Calculated properties

Formula; Space group; System; Functional; Remark; Result; measured
AgIn; -; (100) film, about 12 Å thick ({101} on the underlying tetragonal axes), with Al for the outermost In; LDA (VWN); -; calculated energy gap 0.00 eV; -
Sn2SeO3; R-3m, #166; -; GGA-PBEsol; -; ΔE_f -1.24 eV/atom; -
wurtzite zinc oxide; -; -; GGA-PBEsol; -; calculated energy gap 0.72 eV; band gap 3.37 eV (powder, 10 K, photoluminescence)
Ag3In; P-3m1; -; rev-vdW-DF2; -; "average DOS within approximately ±0.2 eV of the Fermi level 0.303 states/eV per atom; average electron speed at the Fermi level 11.03 10⁵ m/s"; -
Ta3SbO10; Pm; W substituting for Ta (site 3 of 3), 1 in 6; r2SCAN0; doubtful; "total magnetic moment per cell 0.000 Bohr magnetons; largest local spin magnetic moment μ_spin 0.000 Bohr magnetons"; -
gallium(II) sulfide; -; freestanding sheet; GGA-PBE; -; conduction band minimum below the vacuum level 3.79 eV; -
cubic perovskite barium zirconate; -; point defect Ca_Ba, 1 in 8; PET-OMat-S (machine-learned potential); -; substitution energy E_sub 0.56 eV; -
α-titanium; -; -; revPBE; -; average DOS within approximately ±0.4 eV of the Fermi level 1.179 states/eV per atom; -
CaFCl; P63/mmc; neutral H interstitial, 24-atom cell, from the pure elements; SCAN; doubtful: it includes the strain energy of another functional's geometry; formation energy 2.51 eV; -
chalcopyrite AgGaS2; I-42d; -; GGA-PBEsol; -; ΔE_f -0.52 eV/atom; formation enthalpy -302.8 kJ/mol, or -0.7846 eV/atom (298 K, EMF)
hafnium disulfide; -; point defect V_S[0] in a sheet, 36-atom cell; GGA-PBEsol; -; "vertical distance between the top and bottom atoms 3.120 Å; avg. 1NN radial relaxation around the defect (+ outward, − inward) 0.381 Å; maximum host-atom displacement 0.381 Å"; -
MnP-type nickel monosilicide; Pnma, #62; (100)-oriented surface, 10.3 Å film; r²SCAN; -; workfunction 4.92 eV; NiSi (Pnma): work function 4.84 eV (approximate value)
cesium silver gold oxide (Cs4Ag3AuO4); Fmm2, #42; -; GGA-PBEsol; -; volume 26.2 Å³/atom; -
molybdenum rhenium sulfide (MoReS4); C2/m, #12; freestanding sheet, 1 layer; PBE+D3(BJ); -; energy of cleavage 0.59 J/m²; -
FeB-type titanium monosilicide; Pnma, #62; (001)-oriented surface, 5.0 Å film; GGA-PBEsol; -; surface energy γ 2.64 J/m²; -
AlBN2; R3m; (11-20) surface, 7.1 Å film; GGA-PBEsol; -; conduction band minimum below the vacuum level 2.89 eV; -
indium aluminum oxide (InAl3O6); R3, #146; point defect In_Al[0] (site 2 of 3), 40-atom cell, from the pure elements; GGA-PBEsol; doubtful; formation energy 4.27 eV; -
rocksalt calcium selenide; -; point defect Li_i[0], 32-atom cell; GGA-PBE; doubtful; "total magnetic moment per cell 0.000 Bohr magnetons; largest local spin magnetic moment μ_spin 0.000 Bohr magnetons"; -
WC-type niobium nitride; -; (11-20)-oriented surface, 8.8 Å film; GGA-PBE; -; average DOS within approximately ±0.2 eV of the Fermi level 0.563 states/eV per atom; -
MoRh intermetallic; R-3m, #166; point defect V_Rh[0], under -1% of biaxial strain in the (0001) plane ({111} on the underlying cubic axes), 32-atom cell; PBEsol+D3(BJ)-ATM; -; average DOS within approximately ±0.4 eV of the Fermi level 0.986 states/eV per atom; -
vanadium boride (V3B4); Immm, #71; (100)-oriented surface, 7.4 Å film; GGA-PBEsol; -; average DOS within approximately ±0.2 eV of the Fermi level 0.439 states/eV per atom; -
zinc cadmium titanium oxide (ZnCdTi2O6); R3, #146; point defect V_Zn[0], 40-atom cell; r²SCAN; -; "total magnetic moment per cell 2 Bohr magnetons; largest local spin magnetic moment μ_spin 0.139 Bohr magnetons"; -
aluminum; I4/mmm, #139; -; RPBE; -; volume 16.8 Å³/atom; Al (Fm-3m): volume 16.60 Å³/atom (diffraction)
BiAsFeAlO6; R3, #146; -; LAK; -; net magnetization 0.50 μB per atom; -